compound; symmetry; case; functional; remark; result; observed
Li4Cu2S3; Cmcm; -; r2SCAN; -; electronic contribution to the dielectric constant from r2SCAN 4.86; -
tetragonal ordered In₀.₅Al₀.₅Sb; P-4m2; -; r2SCAN; -; formation energy per atom -0.25 eV atom⁻¹; -
orthorhombic TlNbO₃; Ima2; -; an optimally tuned hybrid (PBE-based, with a spin-orbit correction); -; computed Eg,dir − Eg,fund (OT hybrid functional) 0.81 eV; -
cubic MoCr₂Co₂Be₁₈; Fd-3m; spin-restricted; r2SCAN; -; "shear modulus G 108 GPa; modulus of elasticity 265 GPa"; -
cubic HoIn; Pm-3m; -; r2SCAN; 4f moments left out; net magnetization 0.00 μB per atom; -
monoclinic NaClF₂; C2/m; -; HSE06; -; computed bandgap energy 4.49 eV; -
rhombohedral CuBS₂; R-3m; -; r2SCANh; -; computed bandgap energy 0.00 eV; CuBS2 (I-42d): band gap 3.61 eV (powder, UV-Vis diffuse reflectance)
monoclinic Li₂CoAlS₄; P2/c; -; r2SCAN; -; "density 3.14 g/cm^3; formation energy with respect to competing phases 56 meV/atom; energy of cohesion 4.04 eV atom⁻¹"; -
orthorhombic KLiTiF₆; Cmcm; -; r2SCAN+U; -; net magnetization 0.00 μB per atom; -
rhombohedral Ir₃Ga₂S₂; R-3m; -; r2SCAN; -; "density 11.47 g/cm^3; formation energy with respect to competing phases 142 meV/atom; energy of cohesion 5.05 eV atom⁻¹; DOS(EF) 0.50 per eV per atom"; -
monoclinic ordered Ba₀.₅Sr₀.₅S₂; C2; -; r2SCAN; -; volume 27.7 A^3/atom; -
tetragonal RuIrVO₆; P4₂nm; -; r2SCAN; -; "density 7.85 g/cm^3; energy of cohesion 5.48 eV atom⁻¹; DOS(EF) 0.206 per eV per atom"; -
monoclinic Fe₂Br₅F; C2/c; -; r2SCAN+U+rVV10; -; "largest altermagnetic band splitting 0.19 eV; mean altermagnetic band splitting 0.036 eV; altermagnetic (AM) stabilisation energy ΔE = min(E_non-AM) − min(EAM) 3.2 meV per magnetic atom"; -
trigonal LiMnSe₂; P3m1; -; r2SCAN; -; "density 3.80 g/cm^3; formation energy with respect to competing phases 182 meV/atom; energy of cohesion 3.31 eV atom⁻¹; DOS(EF) 0.48 per eV per atom"; -
trigonal Tl₄V₂O₇; P-3m1; -; r2SCAN+U; -; formation energy per atom -1.79 eV atom⁻¹; -
monoclinic K₂AgF₄; P2₁/c; -; r2SCAN; the magnetic order is undecided; net magnetization 0.14 μB per atom; -